Simulation summary

A sheet of MoSTe (two layers, parallel, Te over a hollow) was studied in LDA (remark: doubtful), where its CBM depth below vacuum equals 5.87 eV. A two-dimensional crystal of Bi2SeTe2 (two layers, parallel, Te over Te) was studied in HSEsol, where its computed band gap equals 0.84 eV. Within PBE, PdPtGeSi (Pm) (1 + 1 superlattice) is found to have a mean Pt–neighbor distance (10 nearest neighbors) of 2.727 Å and a mean Pd–neighbor distance (10 nearest neighbors) of 2.730 Å. HfZrTi2Ge4 (Pmm2) (1 + 1 superlattice) was studied in PET-MAD-S 1.6 (machine-learned potential), where its G_VRH equals 34.32 GPa and its polycrystalline Young's modulus (Hill) equals 93.49 GPa. A sheet of InGaSSe (two layers, parallel, S over a hollow) was studied in PBE+D3(BJ) (remark: doubtful), where its E_vac − E_VBM equals 5.26 eV. Pd (Fm-3m) was studied in MACE-MPA-0 (machine-learned potential), where its volume per atom equals 15.5 Å3/atom. In experiments on it, the volume is 14.75 Å³/atom (diffraction). Within r2SCAN, LiTaO3 (R-3c) is found to have an E_f of -2.93 eV/atom. Experiment gives LiTaO3 (rhombohedral, R3c) a formation enthalpy of -1416 kJ/mol (powder, 298 K, oxide melt solution calorimetry with thermochemical cycle). Within MACE-MPA-0 (machine-learned potential), TaVCN (P3m1) is found to have a volume per atom of 10.2 Å3/atom. NbMoSSeTe2 (P3m1) (2 + 2 superlattice) was studied in rev-vdW-DF2, where its volume per atom equals 22.8 Å3/atom. Within LDA, InGaAlAs2Sb (Pmn2_1) (2 + 2 superlattice) (remark: doubtful: it includes the strain energy of another functional's geometry) is found to have an E_f of -0.21 eV/atom. Within LDA, Mn2S2TeSe (Pm) (1 + 1 superlattice) (remark: doubtful: it includes the strain energy of another functional's geometry) is found to have an E_f of -0.42 eV/atom. Cd4AsPCl2 (Pm) (2 + 2 superlattice) was studied in PBEsol, where its mean As–neighbor distance (4 nearest neighbors) equals 2.561 Å and its mean P–neighbor distance (4 nearest neighbors) equals 2.475 Å. Fe4Sb2TeSe (P-6m2) (1 + 1 superlattice) was studied in PBEsol, where its net spin moment equals 0.63 μB/atom. HfGeSi2O8 (Imm2) (1 + 1 superlattice) was studied in PBEsol, where its computed band gap equals 2.77 eV. 2H-WSe2 was studied in r2SCAN+D3(BJ), where its electron effective mass equals 0.49 mₑ. Within EAM (force field), hcp Ti is found to have a volume per atom of 17.7 Å3/atom. When it is measured, the volume is 17.64 Å³/atom (diffraction). CoCuGaAs (Pmn2_1) was studied in r2SCAN, where its electronic density of states near the Fermi level (within about 0.4 eV) equals 0.405 states/eV per atom. Within GFN1-xTB (tight binding), InGaAl2P4 (Pm) (2 + 2 superlattice) is found to have a volume per atom of 22.7 Å3/atom. Within HSE06@PBE, a two-dimensional crystal of WSeTe (remark: doubtful) is found to have an E_vac − E_VBM of 5.45 eV. Within BLYP, MnFeCo2Pt2Ni2 (Pmmm) (2 + 2 superlattice) is found to have an electronic density of states near the Fermi level (within about 0.4 eV) of 0.983 states/eV per atom, a degree of spin polarisation around EF of -40.19 % and a largest on-site spin moment of 3.391 μ_B. A two-dimensional crystal of Ge2Sb2S5 (two layers, parallel, S over a deeper S) was studied in rev-vdW-DF2, where its interlayer binding energy Eb of the two sheets equals 0.304 J/m^2. Within LDA, a sheet of PtSSe (two layers, parallel, Se over Se) (remark: doubtful) is found to have a CBM depth below vacuum of 5.31 eV. Within PBEsol, ceria (CeO2) (Fm-3m) is found to have a harmonic mean of the directional hole effective masses of 1.358 mₑ. MoReS2Te2 (Cm) was studied in rev-vdW-DF2, where its E_f equals -0.33 eV/atom. InGaPAs (Pmm2) (3 + 3 superlattice) was studied in r2SCAN, where its volume per atom equals 24.2 Å3/atom. AuSb4 (Ccce) was studied in PET-OMAD-S (machine-learned potential), where its E_f equals 0.11 eV/atom. Mg3Zn3S4Se2 (R3) (1 + 1 superlattice) was studied in PET-MAD-S 1.6 (machine-learned potential), where its elastic stiffness constant C44 equals 19.78 GPa, its largest normal-mode wavenumber at the simulation cell's Brillouin-zone center equals 363.1 cm-1, its Poisson's ratio (Voigt–Reuss–Hill average) equals 0.327, its polycrystalline longitudinal sound velocity equals 5.188 km/s, its speed of sound (shear waves, polycrystal) equals 2.629 km/s and its Debye temperature derived from elastic moduli equals 311.9 K. Within PBEsol, SrScSi4 (I-4m2) is found to have an E_f of -0.38 eV/atom. Within LDA, BaSrCuO2Br (R-3m) (2 + 2 superlattice) is found to have an E_f of -2.30 eV/atom. ZrSnS3Te (P1) (1 + 1 superlattice) was studied in r2SCAN, where its mean Zr–neighbor distance (4 nearest neighbors) equals 2.510 Å. RuIrCo (P3m1) was studied in PBEsol (remark: doubtful: it includes the strain energy of another functional's geometry), where its E_f equals 0.10 eV/atom. cubic CsSnCl3 (Pm-3m) was studied in HSE06, where its computed band gap equals 1.06 eV. As measured, it has a band gap of 2.83 eV (cubic perovskite, powder, 300 K, UV-visible diffuse reflectance).